DFT results

With r2SCAN+rVV10, we obtain for orthorhombic ScGaGe (Cmcm, no. 63) a volume of 17.9 Å³/atom. Calculations on trigonal Sc2Te (P-3m1, no. 164) with r2SCAN+rVV10 yield a volume of 26.1 Å³/atom. Calculations on monoclinic Y5Pt4 (C2/m, no. 12) with r²SCAN yield a volume of 24.1 Å³/atom. With PBEsol, we obtain for orthorhombic SrMgSi (Pnma, no. 62) (+1% uniaxial strain along [100]) a volume of 24.8 Å³/atom. With r²SCAN, we obtain for hexagonal NbNi3 (P6_3/mmc, no. 194) a volume of 12.0 Å³/atom. When NbNi3 (Pmmn) is measured, the volume is 12.32 Å³/atom (diffraction). Calculations on tetragonal Pt5SnSb (P4/mmm, no. 123) (at 6 GPa) with PBEsol yield a volume of 16.9 Å³/atom. With r²SCAN, we obtain for hexagonal CrMoP2 (P-6m2, no. 187) (P-6m2 order with 19% unlike pairs) a volume of 13.3 Å³/atom. Calculations on Sc6ZrSnO2 (Cm) with MS0 yield a volume of 18.9 Å³/atom. Calculations on Cs3LiPd2H4 (Amm2) with r²SCAN yield a volume of 24.3 Å³/atom. With r²SCAN, we obtain for monoclinic Ce3Co2Zn2 (C2/m, no. 12) a volume of 20.4 Å³/atom. With r²SCAN, we obtain for monoclinic Sc3CoRh2Pt6 (C2/m, no. 12) (-2.4% biaxial strain in the (001) plane) a volume of 14.8 Å³/atom. Calculations on La2Ru3Pd4 (Fmmm) with PBEsol yield a volume of 17.8 Å³/atom. With PET-OMAD-S+D3(BJ) (machine-learned potential), we obtain for orthorhombic Ga2STe2 (Imm2, no. 44) (-1.5% biaxial strain in the (100) plane) a volume of 25.3 Å³/atom. Calculations on Ru4Rh2NiAl7 (C2/m) with PBEsol yield a volume of 12.9 Å³/atom. Calculations on cubic MnTiF6 (Fm-3m, no. 225) with PET-OMat-S (machine-learned potential) yield a volume of 16.2 Å³/atom. With PBEsol, we obtain for monoclinic Li2CdSiSe3Te (Cm, no. 8) (at 0.5 GPa) a volume of 24.5 Å³/atom. Calculations on orthorhombic Sr2HgAsSb (Cmc2_1, no. 36) (-0.5% biaxial strain in the (001) plane) with r²SCAN yield a volume of 31.2 Å³/atom. With MACE-MPA-0 (machine-learned potential), we obtain for orthorhombic BaCu3O4 (Cmmm, no. 65) (+1.5% uniaxial strain along [001]) a volume of 15.8 Å³/atom. Experimentally, unstrained BaCu3O4 (Cmmm) has a volume of 14.80 Å³/atom (diffraction). Calculations on trigonal TiVSn2S8 (P-3m1, no. 164) with LDA yield a volume of 19.1 Å³/atom. With r²SCAN, we obtain for PbZnS2 (R-3m) (at 1.5 GPa) a volume of 20.6 Å³/atom. With rev-vdW-DF2, we obtain for rhombohedral In2S2Te (R3m, no. 160) (-0.75% uniaxial strain along [0001]) a volume of 25.2 Å³/atom. With SCAN, we obtain for tetragonal HfV2WO10 (P4, no. 75) (at 10 GPa) a volume of 11.4 Å³/atom. With r²SCAN, we obtain for trigonal Cd6SSe3Te2 (P3m1, no. 156) a volume of 24.3 Å³/atom. Calculations on tetragonal AgInSe2 (P4_2/m, no. 84) (-0.5% uniaxial strain along [100]) with PBEsol yield a volume of 31.8 Å³/atom. Experimentally, unstrained AgInSe2 (I-42d) has a volume of 27.27 Å³/atom (diffraction). Calculations on monoclinic Cu2ZnSnSe2Te2 (C2, no. 5) (+2.25% uniaxial strain along [001]) with PET-MAD-S 1.6 (machine-learned potential) yield a volume of 26.0 Å³/atom. With HSE06+D3, we obtain for triclinic C18H10Cl2O2Se2 (P-1, no. 2) a volume of 11.8 Å³/atom. With PBEsol, we obtain for cubic Be4FeSi (F-43m, no. 216) a volume of 8.3 Å³/atom. With SCAN, we obtain for AlBiS (Cmc21) a volume of 27.4 Å³/atom. With PBEsol, we obtain for monoclinic La2TaNbO8 (C2, no. 5) (-0.8% biaxial strain in the (100) plane) a volume of 13.4 Å³/atom. With PET-MAD-S 1.6 (machine-learned potential), we obtain for tetragonal PbSiGe6 (I-4, no. 82) (-1.5% biaxial strain in the (110) plane) a volume of 24.1 Å³/atom. With PBEsol, we obtain for tetragonal Sr2ScTaO6 (P4/mmm, no. 123) (+1% uniaxial strain along [001]) a volume of 13.2 Å³/atom. With PBEsol, we obtain for monoclinic AuCd5 (P2_1/m, no. 11) a volume of 19.9 Å³/atom.